Simulation summary

- CaAu$_2$O$_4$ (space group I4$_1$/a, No. 88): HSE06 hybrid DFT calculated E$_{gap}$ 3.33 eV
- WC-type ZrS: HSE06 hybrid DFT (remark: without LO-TO splitting) highest optical phonon frequency at Γ 334 cm⁻¹
- scheelite-type BaWO4 (space group I41/a), +1% biaxial strain in the (001) plane: r2SCAN meta-GGA (remark: without LO-TO splitting) highest optical phonon frequency at Γ 934 cm⁻¹; vs measured: unstrained BaWO4 (scheelite, tetragonal, I41/a): highest zone-centre phonon = 924 cm⁻¹ (powder, Raman)
- InAlPb$_2$ (space group P4/mmm, No. 123): r2SCAN meta-GGA atomic volume 27.1 Å3/atom
- ZrRhPdAg (space group Pmmm, No. 47): HSE06 hybrid DFT bulk modulus B$_0$ 174 GPa
- Sc2HfN (space group Immm), +2.4% biaxial strain in the (001) plane: DFT (PBEsol) softest optical mode frequency at q = 0 (negative if unstable) 143.9 cm⁻¹
- Mo$_6$IrPt (space group Pm$\bar{3}$, No. 200): PET-OMAD-S (machine-learned potential) formation energy per atom -0.10 eV/atom
- Ge$_3$C (space group P3m1, No. 156): DFT (PBEsol) softest optical mode frequency at q = 0 (negative if unstable) 64.19 cm⁻¹
- Li$_5$Ni (space group P$\bar{6}$2m, No. 189): MACE-MPA-0 (machine-learned potential) softest optical mode frequency at q = 0 (negative if unstable) 120.5 cm⁻¹
- Ba$_2$Cd$_3$Ge (space group R$\bar{3}$m, No. 166): PET-MAD-S 1.6 (machine-learned potential) Hill-averaged shear modulus G$_H$ 19.15 GPa, Young's modulus E in the Hill approximation 48.86 GPa, single-crystal elastic constant C11 64.22 GPa, single-crystal elastic constant C12 27.31 GPa, single-crystal elastic constant C13 22.90 GPa, single-crystal elastic constant C33 54.37 GPa
- TaPt$_2$SSe$_5$ (space group P3m1, No. 156), at p = 1 GPa: r2SCAN+D3(BJ) atomic volume 20.8 Å3/atom
- NbVTa$_2$ (space group Fm$\bar{3}$m, No. 225): r2SCAN+SOC atomic volume 16.9 Å3/atom
- CuAu$_2$AgIn (space group P3m1, No. 156): DFT (PBEsol) softest optical mode frequency at q = 0 (negative if unstable) 48.62 cm⁻¹
- Ti$_6$SeO$_5$ (space group P$\bar{6}$2m, No. 189): MACE-MPA-0 (machine-learned potential) v$_t$ (polycrystal) 2.831 km s⁻¹, elastic Debye temperature θ$_D$ 430.3 K
- CsRbH$_2$I$_4$ (space group I422, No. 97): SOGGA11-X calculated direct band gap 5.995 eV
- La$_3$NOS$_2$ (space group C2/m, No. 12), shear strain of +2.25% between the [100] and [010] directions: r2SCAN meta-GGA energy difference ΔE with respect to the unstrained lattice 1.515 meV per atom, shear stress component 0.946 GPa
- Cd$_2$Hg$_2$S$_3$Se (space group Amm2, No. 38): HSE06 hybrid DFT calculated direct band gap 1.020 eV, hole effective mass m$_h$* harmonically averaged over directions 0.247 m0
- Be$_2$Mg$_2$OTe$_3$ (space group P$\bar{4}$m2, No. 115): mBJ hole effective mass m$_h$* harmonically averaged over directions 0.522 m0
- BaSe2S (space group P-421m), -3% uniaxial strain along [100]: HSE06 hybrid DFT (remark: without LO-TO splitting) highest optical phonon frequency at Γ 395 cm⁻¹
- Nb$_3$TiC$_2$N$_2$ (space group Pmm2, No. 25), at the lattice parameters of Nb$_3$VC$_2$N$_2$: mBEEF calculated E$_{gap}$ 0.00 eV
- TiAl2 (space group Pmmn): r2SCAN+rVV10 atomic volume 16.3 Å3/atom; vs measured: TiAl2 (Cmmm): volume = 16.09 Å³/atom (diffraction)
- FePt2Ni (space group P4/mmm), -2.25% uniaxial strain along [001]: HSE06 hybrid DFT net spin moment 1.42 μB per atom
- FePtCoNi$_5$ (space group P4/mmm, No. 123): WC mean density of states in a window of roughly ±0.2 eV centred on E$_F$ 1.162 states/eV per atom, near-E$_F$ spin polarization -65.56 %, maximum local spin moment 2.844 μB
- Sr$_2$AlFeO$_6$ (space group Fm$\bar{3}$m, No. 225): WC (remark: not the ground state) net spin moment 0.30 μB per atom
- Ge$_2$Si (space group Imm2, No. 44): AM05 calculated E$_{gap}$ 0.49 eV
- Ba$_2$Ag$_2$S$_2$Se (space group C2/m, No. 12), +3% (001) biaxial strain, out-of-plane dimension fixed: DFT-LDA energy difference ΔE with respect to the unstrained lattice 18.41 meV per atom, mean in-plane stress (negative in compression) 3.384 GPa
- RbLiMgO$_2$ (space group C2/m, No. 12): r2SCAN meta-GGA frequency of the highest optical mode at Γ in the computed cell 611.2 cm⁻¹
- CsAuBr6 (space group R-3, rhombohedral): r2SCAN+D3(BJ)-ATM formation energy per atom -0.75 eV/atom
- SrAg$_2$Se$_2$ (space group P$\bar{3}$m1, No. 164): DFT (PBEsol) bulk modulus B$_0$ 57 GPa
- PbGe7 (space group P-4m2): r2SCAN meta-GGA (remark: without LO-TO splitting) highest optical phonon frequency at Γ 273 cm⁻¹
- BaSrAl$_2$Ga$_2$O$_8$ (space group P$\bar{3}$, No. 147), +1% equibiaxial strain in (0001): r2SCAN meta-GGA unit-cell edge length a 5.377 angstrom, c lattice constant 7.954 angstrom, ρ$_{calc}$ 4.556 g cm⁻³, mean nearest-neighbour distance 1.914 angstrom, shortest O nearest-neighbour distance 1.740 angstrom, distance from O to its farthest first-shell neighbor 1.850 angstrom
- CdZn2SSe2 (space group Cm), +2% uniaxial strain along [100]: PET-OMAD-S (machine-learned potential) energy difference ΔE with respect to the unstrained lattice 2.407 meV per atom, longitudinal stress in uniaxial tension (+) or compression (−) 1.663 GPa